First-principles data

r2SCAN+D3(BJ) predicts that Ag incorporated on the Se sublattice in β-GaSe (1 in 16) (remark: doubtful: the moment doesn't fit the electron count, so bands are partly filled on this k-mesh) has a theoretical largest gap near EF of 0.465 eV and a theoretical E_LUMO − E_HOMO of 0.000 eV. As measured, undoped GaSe (P63/mmc) has a band gap of 2.0 eV.

SG4 gives Ru incorporated on the Co sublattice in La6IrCo (R-3, #148) (1 in 4) an electronic DOS in a window of about ±0.4 eV centered on the Fermi energy of 1.132 states/eV per atom.

DFT-r2SCAN predicts that a SrIr2SnSb(100) slab (P4/nmm, #129) (4.4 Å film) has a theoretical band gap Eg of 0.00 eV.

DFT-PBEsol gives LaY2Lu3N6 (C2/m) a cell volume per atom of 14.3 Å³ per atom.

HSEsol gives a (001)-cut slab of YScSb2 (about 8 Å thick ({110} on the underlying cubic axes), with P for the outermost Sb) a VBM depth below vacuum of 3.70 eV.

DFT-r2SCAN predicts that a beta-RbSiH3(010) slab (13.4 Å film) has a VBM depth below vacuum of 4.05 eV.

DFT-PBEsol gives Sr4Ca2SSe3Te2 (C2/m) a mixing energy relative to Ca6SSe3Te2 and Sr6SSe3Te2 in the C2/m structure of 29.36 meV/atom and a hole effective mass (harmonic mean over directions) of 0.372 m_e.

PET-MAD-S 1.6+D3(BJ) (machine-learned potential) predicts that SrCaIn2Al2Se8 (P422, #89) has a cell volume per atom of 27.3 Å³ per atom.

DFT-PBEsol gives a Fe3PtNi2(100) slab (Pmma, #51) (3.6 Å film) a net magnetic moment μ of 1.76 μB/atom.

PBEsol+DMFT gives IrRhCoCu (P3m1, #156) a largest paramagnetic-state d-shell local moment at long times of 0.971 μ_B, a largest equal-time local magnetic moment of any d shell of 1.679 μ_B and a QP mass enhancement of 1.795.

DFT-PBEsol predicts that CrIrGa2 (Fm-3m) has a lowest Γ-point phonon frequency excluding acoustic modes (imaginary reported as negative) of 137.3 cm-1.

EV93 gives P incorporated on the O sublattice (next to 1 Nb and 2 V) in VNbO4 (I-4m2, #119) (1 in 20) an electronic DOS in a window of about ±0.4 eV centered on the Fermi energy of 0.315 states/eV per atom, a spin polarization P close to the Fermi level of 71.76 %, a total magnetization of the cell of 6.498 μ_B and a max. atomic spin moment ms of 1.794 μ_B.

r2SCAN+D3(BJ)-ATM gives Sb incorporated on the Se sublattice in BaSrSe2O6 (R-3, #148) (1 in 8) (remark: doubtful: the result may have an error that comes from the set-up or the analysis) a max. atomic spin moment ms of 0.154 μ_B.

DFT-r2SCAN gives the (010) surface of TiBi2 (Fddd) (10.1 Å film) a surface energy of 0.74 J/m2.

DFT-PBEsol predicts that YSnSbO6 (P-31m, #162) has a CBM effective mass of 0.45 m_e.

DFT-PBEsol gives Pt2AuZn6 (C2/m, #12) an electronic DOS in a window of about ±0.2 eV centered on the Fermi energy of 0.252 states/eV per atom.

DFT-r2SCAN predicts that MgGeP2 (Fdd2, #43) has an absorption edge at α = 10 μm⁻¹ of 2.540 eV, a reflectance at 589 nm of 30.69 %, a n at 589 nm of 3.484, an extinction coefficient k at 589 nm of 0.001, a n at 193 nm of 1.782 and an extinction coefficient k at 193 nm of 2.365.

DFT-HSE06 predicts that the (001) surface of LiFeSn2O6 (C2/c) (11.0 Å film) (remark: not the ground state) has a surface energy of 1.10 J/m2.

HISS gives Si incorporated on the P sublattice in Fe2P2O7 (C2/m, #12) (1 in 6) a total magnetization of the cell of 25 μ_B and a max. atomic spin moment ms of 4.016 μ_B.

DFT-r2SCAN predicts that neutral antisite In on the As sublattice (site 6 of 7) in In5Al2As7 (P1, #1) (28-atom cell, from the pure elements) has a defect formation enthalpy ΔHf of 2.62 eV.

SCAN predicts that C substituting for Ga in chalcopyrite CuGaS2 (I-42d) (25% C) has a total magnetization of the cell of 1 μ_B and a max. atomic spin moment ms of 0.374 μ_B.

PET-OMAD-S (machine-learned potential) predicts that Pd5PtB4 (C2, #5) has a formation enthalpy of -0.21 eV atom⁻¹.

DFT-PBEsol gives a neutral Sb vacancy (site 2 of 6) in InGa5Sb6 (P1, #1) (24-atom cell, from the pure elements) (remark: doubtful) a defect formation enthalpy ΔHf of 2.13 eV.

r2SCAN+D3(BJ) predicts that Sr incorporated on the La sublattice in a sheet of LaTlI (1 in 8) (remark: doubtful: the moment doesn't fit the electron count, so bands are partly filled on this k-mesh) has a total magnetization of the cell of 0.514 μ_B and a max. atomic spin moment ms of 0.029 μ_B.

DFT-r2SCAN gives Cd substituting for V in ZnV2O4 (I41/amd) (1 in 8) (remark: not the ground state; doubtful: the cell's symmetry or starting geometry may have kept it from a lower structure) a substitutional energy of 3.41 eV.

rVV10 predicts that a nanosheet of SnSe2 (R-3m, #166) (3 layers) has a VBM depth below vacuum of 6.08 eV.

DFT-HSE06 predicts that HfZrO (Cmmm, #65) has a cell volume per atom of 15.7 Å³ per atom.

DFT-r2SCAN gives a neutral Cd vacancy (next to 2 S and 2 Se) in Cd3Zn3S4Se2 (P1) (36-atom cell) an average outward displacement of the defect's nearest neighbors of -0.139 angstrom and a largest displacement of a host atom of 0.191 angstrom.

DFT-PBEsol predicts that the (11-20) surface of AgCu6 (R-3) (3.4 Å film) has an electronic DOS in a window of about ±0.2 eV centered on the Fermi energy of 0.310 states/eV per atom.

DFT-PBEsol predicts that SnGe11 (R3) has an electronic DOS in a window of about ±0.4 eV centered on the Fermi energy of 0.083 states/eV per atom.

LC-ωPBE predicts that Al4As3Sb (P3m1, #156) has a theoretical largest gap near EF of 5.663 eV and a theoretical E_LUMO − E_HOMO of 5.663 eV.

DFT-r2SCAN predicts that Mg6Y2Zr (P6/mmm, #191) has an electronic DOS in a window of about ±0.2 eV centered on the Fermi energy of 0.879 states/eV per atom.